1. Ag2ICl in P4/mmm, #123: r2SCAN meta-GGA mass per unit volume 6.209 g/cm3, mean nearest-neighbour (NN) spacing 2.874 Å, mean separation ⟨d⟩ between chlorine and its 6 closest neighbors 2.935 Å, mean separation ⟨d⟩ between iodine and its 6 closest neighbors 2.935 Å
2. Nb2CrMn in Fm-3m: GGA-PBEsol E_form -0.06 eV per atom
3. PtNi4 in I4/m, #87, uniaxial [110] strain of -4.5%, laterally clamped: MEAM (force field) (remark: without LO-TO splitting) highest Γ-point phonon frequency 297 cm-1
4. RbAgTiF6 in P312: r2SCAN+D3(BJ)-ATM V/N 18.4 Å3/atom
5. MgCdTe2 in R3m, #160, uniaxially strained by -1% along [0001]: BEEF-vdW total energy per atom referenced to zero strain 0.546 meV/atom, uniaxial normal stress (compression negative) -0.431 GPa
6. Nb3FeRh2 in P4/mmm: vdW-DF2 net magnetic moment μ 0.15 Bohr magnetons per atom
7. spinel Mg2SiO4, uniaxial [111] strain of +3%, laterally clamped: PBEsol+D3(BJ) theoretical smallest direct gap 4.538 eV; vs experimental value: unstrained Mg2SiO4 (forsterite, Pnma): optical gap = 7.5 eV (single crystal, onset of absorption, possibly excitonic, band gap may be higher, optical transmission)
8. TiNbRu3Ag in Amm2, #38: HSE06 hybrid DFT softest optical mode frequency at q = 0 (negative if unstable) 75.80 cm-1
9. HfZrTi2N4 in Pmm2, #25: GGA-PBEsol (remark: without LO-TO splitting) highest Γ-point phonon frequency 684 cm-1
10. GdLuCo2Si2 in Imma, #74: r2SCAN meta-GGA Poisson's ratio (Voigt–Reuss–Hill average) 0.213, longitudinal wave velocity of the polycrystalline aggregate 4.885 km s⁻¹, isotropic aggregate VS 2.949 km s⁻¹, elastic-constant Debye temperature TD 378.3 K
11. Nb4B2SnP in P-6m2, #187: r2SCAN meta-GGA V/N 15.3 Å3/atom
12. Pb3Sn3S2Se4 in P-3m1: HISS+SOC (remark: doubtful: the gap is so narrow that the bands may be crossed or inverted) theoretical band gap 0.12 eV
13. CN6O in Pnma, #62: r2SCAN+D3(BJ) (remark: without LO-TO splitting) highest Γ-point phonon frequency 2282 cm-1
14. ZrPtPd2 in P4/mmm, #123: DFT-LDA E_form -0.95 eV per atom
15. Na2GaF5 in P4/mmm, #123: HSE06 hybrid DFT theoretical band gap 7.37 eV
16. CuGaSeTe in I2_12_12_1, #24, (100) in-plane biaxial strain of +2.4%, no out-of-plane cell relaxation: PBEsol0 theoretical band gap 1.48 eV; vs experimental value: CuGaSeTe (I-42d): band gap = 1.4 eV (film, optical transmittance and reflectance)
17. RhCuTe4 in P2/m, at 4 GPa: GGA-PBEsol DOS within ~0.2 eV of EF 0.453 states/eV per atom
18. Rb2MgGeTe4 in I-42m, +1.6% biaxial strain in the (100) plane: DFT-LDA V/N 33.4 Å3/atom
19. Pb2CdS2Se in Cm, #8, +3% equibiaxial strain in (001): SevenNet-l3i5 (machine-learned potential) V/N 28.1 Å3/atom
20. CsScS2 in R-3m, #166: DFT-LDA softest optical mode frequency at q = 0 (negative if unstable) 78.19 cm-1
21. Cs2Rb2NaLi3S4 in Fmm2, #42: GGA-PBEsol B0 24 GPa
22. Sr2CaGaN3 in P4/mmm, #123, shear strain of +3.6% between the [110] and [001] directions: r2SCAN meta-GGA (remark: without LO-TO splitting) highest Γ-point phonon frequency 826 cm-1
23. CSi3 in P-6m2, #187: LDA+SOC DOS within ~0.2 eV of EF 0.164 states/eV per atom
24. Ca4SbTe2Cl in I4/mmm, #139: AM05 E_form -1.53 eV per atom